Simulation summary

## SnIr2O6 (Pmma, No. 51)
r2SCAN+rVV10 results
theoretical E_gap: 0.0 eV

## YPO4 (Cmcm, No. 63)
DD-r2SCANH with spin-orbit coupling results
theoretical E_gap: 8.5 eV
observed: YPO4 (I41/amd): band gap 8.1 eV

## YAg2O4 (C2/c)
HSE06 hybrid DFT results
theoretical E_gap: 1.6 eV

## Tl2SnCl6 (Fm-3m, No. 225)
HSE06 hybrid DFT results
theoretical E_gap: 3.6 eV

## Sc2O2Se (P-3m1, No. 164)
HSE06 hybrid DFT results
theoretical E_gap: 2.1 eV

## AuGaHfO3 (Pbca, No. 61)
r2SCAN meta-GGA results
theoretical E_gap: 0.3 eV

## ZnAl2Se4 (Cm, No. 8)
r2SCAN meta-GGA results
theoretical E_gap: 2.6 eV
observed: ZnAl2Se4 (I-4): band gap 3.52 eV (13 K, optical energy gap)

## pyrochlore Ca2Sb2O7
HSE06 hybrid DFT results
theoretical E_gap: 1.4 eV
observed: Ca2Sb2O7 (weberite, Imma): band gap 3.9 eV

## Cs5Ge2TeS6 (P-1, No. 2)
HSE06 hybrid DFT results
theoretical E_gap: 2.1 eV

## HfP2 (P21/m, No. 11)
r2SCAN+rVV10 results
theoretical E_gap: 0.0 eV

## K8Pb2O7(O2) (P1)
r2SCAN meta-GGA results
theoretical E_gap: 1.5 eV

## TaC2O6 (P-3, No. 147)
r2SCAN+rVV10 results
theoretical E_gap: 3.4 eV